DFT results

## orthorhombic Be<sub>3</sub>As<sub>2</sub> (Pmma, orthorhombic)
r²SCAN results
energy of formation: -0.1 eV/atom

## β-K2SO4-type Cs<sub>2</sub>ZnCl<sub>4</sub>
r²SCAN results
energy of formation: -2.0 eV/atom
observed: formation enthalpy -1340.5 kJ/mol, or -1.9847 eV/atom (298.2 K, solution calorimetry)

## monoclinic SiICl (C2/m, monoclinic)
r2SCAN+rVV10 results
energy of formation: -0.7 eV/atom

## tetragonal Lu<sub>2</sub>Mg<sub>2</sub>Ru (I4/mmm, tetragonal)
r²SCAN results
energy of formation: -0.3 eV/atom

## tetragonal MgAu<sub>2</sub>F<sub>12</sub> (P-4m2, tetragonal)
r2SCAN+rVV10 results
energy of formation: -1.5 eV/atom

## KBa (P-3m1)
r²SCAN results
energy of formation: 0.0 eV/atom

## Na2HgI4 (I-42m)
r2SCAN+rVV10 results
energy of formation: -0.9 eV/atom

## tetragonal OsCu<sub>2</sub>AlSi (I4mm, tetragonal)
r²SCAN results
energy of formation: -0.3 eV/atom

## orthorhombic SrCaInN (Cmcm, orthorhombic)
r2SCAN+rVV10 results
energy of formation: -0.8 eV/atom

## tetragonal Ca<sub>2</sub>RhBN<sub>2</sub> (P4/mmm, tetragonal)
r²SCAN results
energy of formation: -1.0 eV/atom

## cubic Rb<sub>2</sub>LiGdCl<sub>6</sub> (Fm-3m, cubic)
r2SCAN+rVV10 results
energy of formation: -2.5 eV/atom

## rhombohedral TiNbC<sub>2</sub> (R-3m, rhombohedral)
r²SCAN results
energy of formation: -0.8 eV/atom

## TbNi2Ge2 (I4/mmm)
r²SCAN results
energy of formation: -0.7 eV/atom

## triclinic RbHTeO<sub>3</sub> (P1, triclinic)
r²SCAN results
energy of formation: -1.3 eV/atom

## tetragonal ordered Mg<sub>0.5</sub>Hg<sub>0.5</sub>Se (P-4m2, tetragonal)
r2SCAN+rVV10 results
energy of formation: -0.8 eV/atom

## trigonal CuZnTeI (P3m1, trigonal)
GGA-PBE results
energy of formation: -0.3 eV/atom

## hexagonal YCl (P6<sub>3</sub>/mmc, hexagonal)
r²SCAN results
energy of formation: -1.5 eV/atom

## Na3TaO4 (I-43m)
r²SCAN results
energy of formation: -2.5 eV/atom

## monoclinic Ag<sub>2</sub>CO<sub>3</sub>
r2SCAN+D4 results
energy of formation: -0.9 eV/atom
observed: formation enthalpy -505.8 kJ/mol, or -0.8737 eV/atom (powder, 298 K, standard thermochemical value)

## monoclinic Nb<sub>2</sub>S<sub>4</sub>IBr<sub>3</sub> (Cm, monoclinic)
r2SCAN+rVV10 results
energy of formation: -0.8 eV/atom

## rhombohedral Zr<sub>2</sub>TiCu<sub>3</sub> (R-3m, rhombohedral)
r²SCAN results
energy of formation: -0.1 eV/atom

## hexagonal RhSe (P6<sub>3</sub>/mmc, hexagonal)
r²SCAN results
energy of formation: -0.3 eV/atom

## monoclinic BaNI (C2/m, monoclinic)
r2SCAN+rVV10 results
energy of formation: -1.3 eV/atom

## cubic SrPdCl<sub>6</sub> (F-43m, cubic)
r2SCAN+rVV10 results
energy of formation: -1.4 eV/atom

## monoclinic RbVMoO<sub>6</sub> (Cc, monoclinic)
r²SCAN results
energy of formation: -2.3 eV/atom

## layered perovskite Na<sub>2</sub>La<sub>2</sub>Ti<sub>3</sub>O<sub>10</sub>
r²SCAN results
energy of formation: -3.3 eV/atom

## Lu2AlSi2 (Immm)
r²SCAN results
energy of formation: -0.7 eV/atom

## orthorhombic LuAlB<sub>4</sub> (Cmmm, orthorhombic)
r2SCAN+rVV10 results
energy of formation: -0.6 eV/atom

## hexagonal Rb<sub>2</sub>W<sub>4</sub>O<sub>13</sub> (P6, hexagonal)
r²SCAN results
energy of formation: -2.4 eV/atom

## cubic Zn<sub>7</sub>Al (Fm-3m, cubic)
r²SCAN results
energy of formation: 0.0 eV/atom

## RbGeBr3 (P21)
r2SCAN+rVV10 results
energy of formation: -1.2 eV/atom

## FrBiF6 (R-3)
GGA-PBEsol results
energy of formation: -2.2 eV/atom